At the r2SCAN level, Ti3AlN4 (11-20) (space group P3m1) (t_film = 4.8 Å) shows an E_vac − EF of 3.22 eV.
According to HSE06, Sb at the Te position (Sb_Te) in a sheet of MoTe2 (doped with 12.5% antimony) (remark: doubtful) has an E_vac − EF of 4.94 eV.
According to PBE, tr3-CaSi2 (10-11) (t_film = 19.4 Å) has an E_vac − EF of 3.87 eV.
As measured, C (P63/mmc) has a work function of 4.8 eV (film, 7 layers, Kelvin probe force microscopy in ultra-high vacuum). According to rev-vdW-DF2, a sheet of C (space group R-3m) (2 layers) (remark: doubtful) has an E_vac − EF of 4.43 eV.
At the PBE level, Si2CGe (11-20) (space group P3m1) (t_film = 5.2 Å) shows an E_vac − EF of 4.70 eV.
According to PBE, the (0001) facet of heazlewoodite (Ni3S2) (t_film = 9.3 Å) has an E_vac − EF of 5.25 eV.
According to PBEsol, LiAuAsCl (010) (space group Pmmn) (t_film = 11.9 Å) has an E_vac − EF of 4.83 eV.
At the WC level, the (11-20) surface of NiRu (space group R-3m) (3.9 Å film) shows an E_vac − EF of 4.19 eV.